WNbCSi [P3m1] | r²SCAN | calculated bandgap energy: 0.0 eV
loellingite iron diarsenide | HSE06 | calculated bandgap energy: 1.3 eV; vs observed: band gap = 0.2 eV (marcasite)
delafossite silver indium oxide [R-3m] | LDA | calculated bandgap energy: 0.3 eV; vs observed: optical gap = 1.9 eV (optical onset)
NaCl-type strontium oxide, -0.5% equibiaxial strain in (111) | HSE06@PBE | calculated bandgap energy: 5.0 eV; vs observed: unstrained SrO (Fm-3m): band gap = 5.7 eV
ordered AlAs0.5Sb0.5 [P-4m2], -0.75% equibiaxial strain in (001) | GW (G0W0@PBE) | calculated bandgap energy: 1.3 eV
rock salt calcium oxide | revTPSS | calculated bandgap energy: 3.7 eV; vs observed: band gap = 7.0 eV (NaCl type, approximate value)
zinc blende ZnTe, -0.8% equibiaxial strain in (001) | HSE06@PBE | calculated bandgap energy: 2.2 eV; vs observed: unstrained ZnTe (F-43m): band gap = 2.26 eV
CaCd2P2 (calcium cadmium phosphide) [P-3m1] | TASK | calculated bandgap energy: 2.0 eV; vs observed: band gap = 1.58 eV (powder, photoluminescence)
ordered In0.5Al0.5P [P3m1] | HSE06@PBE | calculated bandgap energy: 2.2 eV; vs observed: In0.5Al0.5P (zincblende random alloy, F-43m): smallest direct gap = 2.6 eV (film, low-temperature optical absorption)
sphalerite zinc selenide, +2% biaxial (111) strain at constant perpendicular cell length | GGA-PBEsol | calculated bandgap energy: 1.0 eV; vs observed: unstrained ZnSe (zincblende, F-43m): band gap = 2.7 eV (298 K)
ScYAlN3 (scandium yttrium aluminum nitride) [P3m1] | HSE03 | calculated bandgap energy: 1.1 eV
fcc aluminum, -1.5% equibiaxial strain in (001) | r²SCAN | calculated bandgap energy: 0.0 eV; vs observed: unstrained Al (Fm-3m): band gap = 0 eV (a metal, no gap)
Ge3Si [P-4m2], +3% biaxial strain in the (001) plane, other dimensions held | PBE0 | calculated bandgap energy: 1.2 eV
ordered Sc0.5Al0.5N [R-3m] | LDA | calculated bandgap energy: 0.6 eV
antifluorite lithium sulfide [Fm-3m] | HSE06+D3(BJ) | calculated bandgap energy: 4.3 eV
MgCdSe2 [P3m1] | GGA-PBE | calculated bandgap energy: 1.4 eV
BaCu2S2 [I4/mmm] | r²SCAN | calculated bandgap energy: 0.7 eV; vs observed: BaCu2S2 (phase not stated): band gap = 2.3 eV
intermetallic W2Al3 [I4/mmm] | PBE+SOC | calculated bandgap energy: 0.0 eV
hexagonal close-packed lutetium, -2% strain applied along the [0001] axis | r²SCAN | calculated bandgap energy: 0.0 eV; vs observed: unstrained Lu (P63/mmc): band gap = 0 eV (a metal, no gap)
ordered SnTe0.5Se0.5 [P4/mmm] | GGA-PBEsol | calculated bandgap energy: 0.0 eV
intermetallic RhNiAg2 [P4/mmm] | GGA-PBEsol | calculated bandgap energy: 0.0 eV
CuAu-ordered GaAlN2 [P-4m2] | HSE06 | calculated bandgap energy: 4.2 eV
magnesium silicide [Fm-3m], +1% strain applied along the [111] axis | LDA (remark: doubtful: the gap is so narrow that the bands may be crossed or inverted) | calculated bandgap energy: 0.1 eV; vs observed: unstrained Mg2Si (cubic, Fm-3m): band gap = 0.77 eV
intermetallic NbW2 [I4/mmm] | SCAN | calculated bandgap energy: 0.0 eV